Calculated properties

rhombohedral BaTiO3 (space group R3m), substitutional Sr impurity at the Ba site, 1 out of 7 by PBEsol0 → calculated widest gap near the Fermi level 4.567 eV, calculated gap between filled and empty levels 4.567 eV; vs measured: undoped BaTiO3 (P4mm): band gap 3.2 eV
Pb7S5SeTe (space group Cm) by MS2 → calculated widest gap near the Fermi level 0.518 eV, calculated gap between filled and empty levels 0.518 eV
Ag2PbMnCl6 (space group R-3), (11-20) surface plane, film 13.3 angstroms in thickness by HSE → magnetic moment 0.50 μB per atom
Co2Pt3Ni4 (space group C2/m), (100) surface plane, film 10.4 angstroms in thickness by EAM (force field) → surface energy 2.45 J/m²
SiC (space group R3m), isolated sheet, N = 2 layers by DFT-LDA → hole mass (harmonic mean over directions) 1.679 m_e
PdNi5 (space group P-62m), (10-10) surface plane, film 7.5 angstroms in thickness by GGA-PBEsol → work function 4.63 eV
Hf3Ti2S10 (space group C2/m), sheet, 2 layers by HISS → calculated smallest direct gap 1.740 eV
Cs2NiCl5 (space group I4mm), (100) surface plane, film 14.4 angstroms in thickness by HSE → ionization energy 7.43 eV
WCo5 (space group P-62m), (10-10) surface plane, film 15.1 angstroms in thickness by r²SCAN → magnetic moment 1.15 μB per atom
PH4Br (space group P4/nmm), neutral Br vacancy defect, 48-atom supercell by HSE06+D3(BJ) → calculated widest gap near the Fermi level 3.869 eV, calculated gap between filled and empty levels 0.392 eV, net spin moment of the cell 1 μB, largest spin moment on one atom 0.026 μB
BaTiPt (space group P4/nmm), (100) surface plane, film 11.3 angstroms in thickness by r2SCAN+SOC → work function 2.73 eV
Ca5Zn4Ge (space group P4/mmm), (110) surface plane, film 7.6 angstroms in thickness by PET-OMat-S (machine-learned potential) → surface energy 0.57 J/m²